With SevenNet-l3i5 (machine-learned potential), we obtain for MgZn2O3 (space group P3m1) (P3m1 order with 17% unlike pairs) a ΔE relative to the P63mc configuration of 2.500 meV atom⁻¹.
With PBE, we obtain for B2 RuGa (space group Pm-3m) a density of states within about 0.2 eV of the Fermi energy of 0.945 states/eV per atom, a Fermi-surface average of v_F of 4.592 10⁵ m/s, a G_H of 91.18 GPa, an E_Hill of 237.8 GPa, a C11 of 294.3 GPa and a C12 of 156.7 GPa.
Experimentally, ScB12 (Fm-3m) has a volume of 7.80 Å³/atom (diffraction). Calculations on ScB12 (space group Fm-3m) with PET-OMat-S (machine-learned potential) yield an atomic volume of 7.8 Å³/atom.
Calculations on BaGa2ZrO6 (space group P4/mmm) with WC yield an atomic volume of 11.5 Å³/atom.